Computed values

## FeTeS (space group Pmn21)
revTPSS results
directional harmonic mean hole mass ⟨1/mh*⟩⁻¹: 0.594 mₑ

## TaNbN2(010) surface (space group Imm2), slab thickness = 7.2 Å
DFT (LDA) results
surface energy per unit area: 3.80 J m⁻²

## Bi3SbSe2Te4 (space group Cm), neutral Se vacancy (site 1 of 2), 30-atom cell
PBE+D3(BJ) results
calculated width of the largest electronic gap close to EF: 0.262 eV
calculated energy of the lowest unoccupied state relative to the highest occupied state: 0.262 eV

## Sc3Al(111) surface (space group Pm-3m), slab thickness = 5.1 Å
DFT-PBEsol results
calculated bandgap energy: 0.00 eV

## 2H-TaS2, 2D form, N = 4 layers
PBE+D3(BJ) results
work function Φ: 5.93 eV
measured: TaS2 (P63/mmc): work function = 5.6 eV

## Pt2Ga3 (space group P-3m1)
DFT-PBE results
electronic DOS in a window of about ±0.4 eV centered on the Fermi energy: 0.228 states/eV per atom

## Y2ScInN4 (space group C2/m), neutral In vacancy, 32-atom cell
DFT-r2SCAN results
remark: doubtful: the moment doesn't fit the electron count, so bands are partly filled on this k-mesh
net spin magnetic moment per cell: 2.742 μB
maximum site-projected spin moment: 0.322 μB

## TaNbO5 (space group Pmn21), (100) surface, 9.6 Å film
PET-OMAD-S (machine-learned potential) results
surface energy per unit area: 0.81 J m⁻²

## Fe3Ni2(0001) surface (space group R-3m), slab thickness = 8.1 Å
DFT-PBEsol results
work function Φ: 3.93 eV

## MoSe2 (space group P2_1/m), 2D form, 1 layer thick
MACE-MPA-0+D3(BJ) (machine-learned potential) results
E_form: -0.50 eV atom⁻¹

## MoRu(11-20) surface (space group P-6m2), slab thickness = 4.1 Å
DFT-r2SCAN results
work function Φ: 4.00 eV

## Zn2SSe (space group P6_3mc), Al incorporated on the Zn sublattice (Al(Zn)) (next to 1 S and 3 Se), 1 of 16 replaced
DFT-PBE results
calculated width of the largest electronic gap close to EF: 1.303 eV
calculated energy of the lowest unoccupied state relative to the highest occupied state: 0.000 eV

## β-Bi2Ti4O11
PBE0 results
calculated width of the largest electronic gap close to EF: 4.240 eV
calculated energy of the lowest unoccupied state relative to the highest occupied state: 4.240 eV
measured: Bi2Ti4O11 (monoclinic, C2/c): optical gap = 3.24 eV (powder, UV-Vis diffuse reflectance)

## SbAs (space group R3m)
DFT-PBEsol results
electronic DOS in a window of about ±0.4 eV centered on the Fermi energy: 0.198 states/eV per atom

## bcc Ta(111) surface, slab thickness = 10.4 Å
DFT-PBEsol results
surface energy per unit area: 2.98 J m⁻²
measured: Ta (bcc, Im-3m): mean surface energy = 2.9 J/m² (best value, extrapolated to 0 K)

## SrHBr(100) surface (space group P4/nmm), slab thickness = 12.5 Å
DFT-r2SCAN results
calculated minimum vertical band gap: 4.330 eV

## NaCl-type BaSe(001) surface, slab thickness = 10.0 Å
SevenNet-0 (machine-learned potential) results
surface energy per unit area: 0.24 J m⁻²

## AgPd3Zn4 (space group R-3m)
DFT-PBEsol results
average volume per atom: 14.4 Å³/atom

## CoNi2Al3(10-10) surface (space group P-3m1), slab thickness = 14.0 Å
DFT (LDA) results
electronic DOS in a window of about ±0.2 eV centered on the Fermi energy: 0.621 states/eV per atom

## Ge3Si2C (space group Cm), neutral vacant Ge site (Va(Ge)) (site 2 of 6), cell size N_atoms = 36
LAK results
electronic DOS in a window of about ±0.4 eV centered on the Fermi energy: 0.120 states/eV per atom

## CsRbH4P2O8 (space group Pm)
revPBE results
remark: doubtful: it includes the strain energy of another functional's geometry
E_form: -1.73 eV atom⁻¹

## MoSSe, Cl incorporated on the Se sublattice (Cl(Se)) in a sheet, 25% Cl doping
DFT-HSE06 results
remark: doubtful
work function Φ: 4.11 eV

## Fe2Co3 (space group I4/mmm)
DFT-PBE results
electronic DOS in a window of about ±0.2 eV centered on the Fermi energy: 0.691 states/eV per atom
spin polarisation near the Fermi level: -58.33 %
maximum site-projected spin moment: 2.716 μB

## NiAl2, (001)-oriented film, ~12 Å thick ({001} of the parent tetragonal lattice), outermost Al replaced by Sn
DFT-PBEsol results
work function Φ: 4.65 eV

## W2SeTe3 (space group P3m1), Sb incorporated on the Te sublattice (Sb(Te)) (site 2 of 3), 1 of 12 replaced
rev-vdW-DF2 results
a: 3.485 Å
c: 13.69 Å
mean distance between the dopant and its 3 nearest neighbours: 2.786 Å
relative change in mean atomic volume: -0.710 %

## Ti4SnGeO12 (space group C222)
DFT-r2SCAN results
electron effective mass: 2.18 mₑ

## Ge2PbC3 (space group P3m1)
DFT-r2SCAN results
a: 3.395 Å
c: 8.669 Å

## Hg2SSe (space group P3m1), Ga incorporated on the Hg sublattice (Ga(Hg)) (site 3 of 6), 1 of 18 replaced
MACE-MPA-0 (machine-learned potential) results
energy of substitution: -0.91 eV

## Ga3PSb2(100) surface (space group I-4m2), slab thickness = 4.2 Å
PBEsol+D3 results
remark: doubtful: it includes the strain energy of another functional's geometry
surface energy per unit area: 0.64 J m⁻²

## hexagonal La2O3 (space group P-3m1), (0001) surface, 6.0 Å film
DFT-r2SCAN results
surface energy per unit area: 0.80 J m⁻²

## rutile RuO2(001) surface, slab thickness = 10.8 Å
DFT-PBEsol results
electronic DOS in a window of about ±0.2 eV centered on the Fermi energy: 0.434 states/eV per atom

## HfZr2N3(001) surface (space group I4/mmm), slab thickness = 13.8 Å
DFT-r2SCAN results
electronic DOS in a window of about ±0.2 eV centered on the Fermi energy: 0.319 states/eV per atom